Simulation summary

CoAg<sub>2</sub>Cu in R3m, [0001] axis strained uniaxially by -2% by GGA-PBE => net spin moment 0.4 μ_B/atom
BiSc<sub>2</sub>InN<sub>4</sub> in P4/mmm, -1% isotropic strain within the (001) plane by GGA-PBEsol => atomic volume 13 Å³/atom
Fe3Si in Pm-3n by WC => DOS near E<sub>F</sub> (about ±0.2 eV) 0.746 states/eV per atom, spin polarization near the Fermi level -8.99 %, maximum local spin moment 2.184 Bohr magnetons [measured: Fe3Si (Fm-3m): ordered moment 1.2 μB (for Fe)]
ordered AlAs<sub>0.25</sub>Sb<sub>0.75</sub> in Cm, -0.75% isotropic strain within the (010) plane by GLLB-SC => harmonic mean of the directional hole effective masses 0.254 m0
InP in P6<sub>3</sub>/mmc by GGA-PBE => polycrystalline longitudinal sound velocity 4.283 km s⁻¹, polycrystalline transverse sound velocity 2.053 km s⁻¹, Debye temperature from elastic constants 246.8 K [measured: InP (F-43m): longitudinal speed of sound 4.99 km/s, Debye temperature 425 K; InP (zincblende, F-43m): transverse speed of sound 3.103 km/s (300 K, one of two shear modes)]
Y<sub>2</sub>Fe<sub>5</sub>Ni<sub>5</sub> in Amm2 by MACE-MPA-0 (machine-learned potential) => G<sub>H</sub> 62.43 GPa, Young's modulus E in the Hill approximation 159.8 GPa
ordered Mg<sub>0.5</sub>Zn<sub>0.5</sub>O in R-3m, +2.25% isotropic strain within the (0001) plane by GGA-PBE => ε<sub>zz</sub> (z normal to the (0001) plane) -1.286 %
orthorhombic TaW2ReSe8 in Pmm2, #25 by LDA (remark: doubtful: it includes the strain energy of another functional's geometry) => heat of formation -0.6 eV atom⁻¹
alpha-MoSi<sub>2</sub> in I4/mmm by GGA-PBE => atomic volume 14 Å³/atom [measured: volume 13.42 Å³/atom (diffraction)]
Cd<sub>2</sub>SbCl in R-3m by AM05 => heat of formation -0.2 eV atom⁻¹
CuAu-ordered GaP<sub>0.5</sub>As<sub>0.5</sub> by HSE => calculated energy gap 1.5 eV [measured: GaP0.5As0.5 (alloy, F-43m): band gap 2.0 eV (300 K)]
ordered Ta<sub>0.5</sub>Nb<sub>0.5</sub>Mo<sub>0.5</sub>W<sub>0.5</sub>N<sub>2</sub> in Pmm2, sheared by +1.5% between the [100] and [010] axes by r²SCAN => mean nearest-neighbor separation 2.185 Å, d<sub>min</sub>(Nb–first shell) 2.204 Å, longest Nb bond length in the first coordination shell 2.240 Å
LiBiO<sub>3</sub> in R32 by GGA-PBEsol (remark: doubtful: the gap is so narrow that the bands may be inverted) => average electron effective mass 0.20 m0
PbF2 in Fm-3m by LDA => atomic volume 16 Å³/atom [measured: volume 18.02 Å³/atom (diffraction)]
ordered W<sub>0.5</sub>Mo<sub>0.5</sub>S<sub>2</sub>, sheet, -1.5% uniaxial strain along the shortest lattice vector by HSE => ionization potential 6.2 eV
hcp Cu, -1.6% isotropic strain within the (0001) plane by GGA-PBE => calculated energy gap 0.0 eV [measured: unstrained Cu (Fm-3m): band gap 0 eV (a metal, no gap)]